## VCu2Bi in Pmm2, no spin
r2SCAN+rVV10 results
volume per atom: 17 Å³/atom

## LaSi in Cmcm, no spin
r2SCAN results
volume per atom: 26 Å³/atom
measured: LaSi (Pnma): volume 25.16 Å³/atom (diffraction)

## RhSF in P2/m, No. 10
r2SCAN results
volume per atom: 17 Å³/atom

## PtAu2MoO6 in P2/c
r2SCAN results
volume per atom: 15 Å³/atom

## ZnCr2ZrSe6 in I41/amd
r2SCAN+rVV10 results
volume per atom: 22 Å³/atom

## ordered Ta₀.₂₅Nb₀.₇₅BeB in P4₂cm, No. 101
r2SCAN results
volume per atom: 10 Å³/atom

## CaZr₅C₃ in P2₁/m, No. 11
r2SCAN results
volume per atom: 19 Å³/atom

## Ca₂Nd₂Sb₂O in I4/mmm, No. 139
r2SCAN results
volume per atom: 28 Å³/atom

## NiZnAsBr in P-3m1
r2SCAN+rVV10 results
volume per atom: 18 Å³/atom

## LaCr₇V₆O₁₈ in R3, No. 146
HSE06 results
volume per atom: 10 Å³/atom

## Y2CoSe2F4 in R3m
r2SCAN+rVV10 results
volume per atom: 16 Å³/atom

## BiVO₃ in Cc, No. 9
r2SCAN+U results
volume per atom: 12 Å³/atom

## TiW2O6 in P42/mnm
r2SCAN+U results
volume per atom: 11 Å³/atom

## AgInZrTe₄ in P4₁22, No. 91
r2SCAN+rVV10 results
volume per atom: 32 Å³/atom

## Ba2AgAu6 in C2
r2SCAN results
volume per atom: 25 Å³/atom

## Mn₅Al₈ in I-43m, No. 217
r2SCAN results
volume per atom: 14 Å³/atom

## K₅In₇ in P4/mmm, No. 123
r2SCAN results
volume per atom: 44 Å³/atom

## Ga₃Br₅ in P1, No. 1
r2SCAN+rVV10 results
volume per atom: 32 Å³/atom

## HfSn₃O₅ in Pcca, No. 54
r2SCAN+rVV10 results
volume per atom: 15 Å³/atom

## WRe₆C₃N in P6₃mc, No. 186
r2SCAN results
volume per atom: 11 Å³/atom

## Pt2Au2ZrO5 in Pmn21
r2SCAN results
volume per atom: 13 Å³/atom

## Na4MgWO6 in C2/m
r2SCAN+rVV10 results
volume per atom: 11 Å³/atom

## Cu2PdGeO5 in P-1
r2SCAN+U results
volume per atom: 11 Å³/atom

## MgScN in R-3m, No. 166
r2SCAN results
volume per atom: 14 Å³/atom

## Ba₃Sb₂P₄ in P2₁/c, No. 14
r2SCAN results
volume per atom: 31 Å³/atom

## MgGaCl3 in R-3c
r2SCAN results
volume per atom: 23 Å³/atom

## CrWN2 in Cmcm
r2SCAN results
volume per atom: 10 Å³/atom

## LaBiO₂ in Cccm, No. 66
r2SCAN results
volume per atom: 21 Å³/atom

## LaSc₂N₃ in C2/m, No. 12
r2SCAN results
volume per atom: 15 Å³/atom

## Ba₂Sr₂Mn₂TaSbO₁₁F in I4₁, No. 80
r2SCAN results
volume per atom: 13 Å³/atom

## ZrTi₅C₃ in C2/m, No. 12
r2SCAN results
volume per atom: 14 Å³/atom

## breyite (calcium metasilicate) in P-1, No. 2
r2SCAN results
volume per atom: 13 Å³/atom
measured: volume 13.23 Å³/atom (diffraction)